Simulation summary

Q: What does r2SCAN meta-GGA give for LaYCo2Ga2 (P-3m1) (remark: The state that began with all its spins parallel has lost its moments, and lies 76 meV per spin above this order in r2SCAN, which is far more than parallel spins do in the model. So its spins don't follow the model, and none of these values can be relied on)?
A: The paramagnetic Curie temperature θ_p is -240 K.

Q: What does r2SCAN meta-GGA give for rhombohedral Na₄Cr₃VO₈ (R-3m)?
A: The paramagnetic Curie temperature θ_p is -171 K.

Task: estimate the r2SCAN meta-GGA result for Sr2NiAsO6 (Fm-3m).
Answer: paramagnetic Curie temperature θ_p -72 K

Q: What does r2SCAN meta-GGA give for monoclinic AgCrTeO₆ (Cc)?
A: The paramagnetic Curie temperature θ_p is -71 K.

Task: estimate the r2SCAN meta-GGA result for tetragonal TiAu (P4/mmm).
Answer: paramagnetic Curie temperature θ_p 260 K, spin-wave velocity along the fastest direction 14 km/s and minimum magnon velocity v_min 11 km/s

Task: estimate the r2SCAN meta-GGA result for hexagonal YCo₃B₂ (P6/mmm) (remark: The state that began with all its spins parallel has moments of quite other sizes, and lies 16 meV per spin above this order in r2SCAN, which is far less than in the model. So its spins don't follow the model, and none of these values can be relied on).
Answer: paramagnetic Curie temperature θ_p 37 K

Task: estimate the r²SCAN+U result for BaEuPBr (R3m).
Answer: paramagnetic Curie temperature θ_p -1.5 K

Task: estimate the r2SCAN meta-GGA result for orthorhombic Mn₂SiB₂ (Cmmm).
Answer: paramagnetic Curie temperature θ_p -44 K and minimum magnon velocity v_min 50 km/s

Q: What does r2SCAN meta-GGA give for cubic Cr₃RuN (Pm-3m)?
A: The paramagnetic Curie temperature θ_p is -1510 K.

Q: What does r2SCAN meta-GGA give for monoclinic Y₄Al₂S (C2/m)?
A: The paramagnetic Curie temperature θ_p is 59 K.

Task: estimate the r2SCAN meta-GGA result for La3Co2Zn4 (C2/m).
Answer: paramagnetic Curie temperature θ_p 2.1 K, magnon bandwidth W 183 meV, spin-wave velocity along the fastest direction 61 km/s and minimum magnon velocity v_min 41 km/s

Q: What does r2SCAN meta-GGA give for Mg4Co7As6 (Im-3m)?
A: The paramagnetic Curie temperature θ_p is -109 K.

Task: estimate the r2SCAN meta-GGA result for tetragonal LaFeGe₃ (I4mm).
Answer: paramagnetic Curie temperature θ_p 437 K

Q: What does r2SCAN meta-GGA give for HfTi2Ga (Cmcm) (remark: The state that began with all its spins parallel has moments of quite other sizes, and lies 14 meV per spin above this order in r2SCAN, which is far less than in the model. So its spins don't follow the model, and none of these values can be relied on)?
A: The paramagnetic Curie temperature θ_p is -37 K.

Q: What does r2SCAN meta-GGA give for tetragonal HfTi₂Al₂ (P4/mbm) (remark: The state that began with all its spins parallel has lost its moments, and lies 38 meV per spin above this order in r2SCAN, which is far less than parallel spins do in the model. So its spins don't follow the model, and none of these values can be relied on)?
A: The paramagnetic Curie temperature θ_p is -308 K.

Task: estimate the r2SCAN meta-GGA result for orthorhombic BaYCo₄O₇ (Cmc2₁).
Answer: paramagnetic Curie temperature θ_p -358 K
In the lab, BaYCo4O7 (trigonal, P31c) shows a Curie-Weiss temperature of -500 K (single crystal, approximate; Curie-Weiss fit above 313 K, oxygen-stoichiometric, magnetic susceptibility).

Q: What does r2SCAN meta-GGA give for tetragonal V₄Rh₅Pt₄ (I4/m)?
A: The paramagnetic Curie temperature θ_p is 169 K.

Q: What does r2SCAN meta-GGA give for antiperovskite Fe₃SnC (remark: With all its spins parallel, the crystal lies 63 meV per spin above this order in r2SCAN, which is far more than in the model. So its spins don't follow the model, and none of these values can be relied on)?
A: The paramagnetic Curie temperature θ_p is -167 K.

Q: What does r2SCAN meta-GGA give for tetragonal CoCuAs (P4/nmm)?
A: The paramagnetic Curie temperature θ_p is 54 K.

Task: estimate the r²SCAN+U result for tetragonal Rb₂Eu₂BiSb (P4mm).
Answer: paramagnetic Curie temperature θ_p -14 K

Task: estimate the r2SCAN meta-GGA result for monoclinic La₂Mn₂C₂N (C2/m).
Answer: paramagnetic Curie temperature θ_p -239 K

Q: What does r2SCAN meta-GGA give for cubic La₁₂Co₆Cu (Im-3)?
A: The paramagnetic Curie temperature θ_p is 140 K.

Task: estimate the r2SCAN meta-GGA result for NiVTe2 (Pmna) (remark: With all its spins parallel, the crystal lies 48 meV per spin above this order in r2SCAN+rVV10, which is far less than in the model. So its spins don't follow the model, and none of these values can be relied on).
Answer: paramagnetic Curie temperature θ_p -543 K

Task: estimate the r2SCAN meta-GGA result for tetragonal Sr₄Cu₂Mn₃O₈Se₂ (I4/mmm).
Answer: paramagnetic Curie temperature θ_p 134 K

Task: estimate the r2SCAN meta-GGA result for orthorhombic Sc₃Te (Cmcm).
Answer: paramagnetic Curie temperature θ_p 84 K

Task: estimate the r2SCAN meta-GGA result for orthorhombic Mn₂WGe (Pmmm) (remark: The state that began with all its spins parallel lies 26 meV per spin above this order in r2SCAN, which is far more than in the model. So its spins don't follow the model, and none of these values can be relied on).
Answer: paramagnetic Curie temperature θ_p 1440 K

Q: What does r²SCAN+U give for tetragonal Eu₂H₂IBr (P4mm)?
A: The paramagnetic Curie temperature θ_p is -5.9 K.

Task: estimate the r²SCAN+U result for hexagonal EuCuSb (P6₃/mmc).
Answer: paramagnetic Curie temperature θ_p -11 K
In the lab, it shows a Curie-Weiss temperature of 4 K (along c, from the magnetic susceptibility, on a single crystal).

Task: estimate the r2SCAN meta-GGA result for CuMg3O4 (Pm-3m).
Answer: paramagnetic Curie temperature θ_p -20 K

Task: estimate the r²SCAN+rVV10 result for GdZnInSe3 (Cmcm).
Answer: paramagnetic Curie temperature θ_p -9.0 K

Task: estimate the r2SCAN meta-GGA result for La2NiPdO6 (C2/m).
Answer: paramagnetic Curie temperature θ_p -122 K, spin-wave velocity along the fastest direction 24 km/s and minimum magnon velocity v_min 17 km/s

Task: estimate the r2SCAN meta-GGA result for trigonal VMo₂NiP₄ (P-3m1).
Answer: paramagnetic Curie temperature θ_p -155 K